Simulation summary

Within RPBE, TiSiN2O (space group Cc) (under biaxial strain of +2.4% in the (001) plane) is found to have a computed Eg^dir of 2.430 eV.
AlB5N6 (space group Cm) (+2.4% biaxial strain in the (001) plane) was studied in GFN1-xTB (tight binding), where its computed Eg^dir equals 3.191 eV.
Within HSE06@PBE, an ultrathin sheet of AlSe (uniaxial ε = +0.75% along the shortest lattice translation) is found to have a computed Eg^dir of 3.224 eV.
Within HSE06@PBE, LiH (space group Fm-3m) (+2% biaxial strain in the (001) plane, other dimensions held) is found to have a computed Eg^dir of 3.957 eV.
Ba2ZrSnO6 (space group Fm-3m) was studied in HSEsol, where its computed Eg^dir equals 5.950 eV. In the lab, BaZr0.5Sn0.5O3 (alloy, Pm-3m) shows a band gap of 4.2 eV (UV-vis diffuse reflectance at room temperature).
ZrGeSiN4 (space group Cm) was studied in PBE0@PBE (remark: doubtful: the step to a band edge, which was taken from another method's bands, may not hold here), where its computed Eg^dir equals 2.137 eV.
KAg3Se2 (space group C2/m) was studied in B3LYP, where its computed Eg^dir equals 1.258 eV.
Within GLLB-SC, NaLiTaVO6 (space group R3) (under biaxial strain of +2.4% in the (11-20) plane) is found to have a computed Eg^dir of 3.616 eV.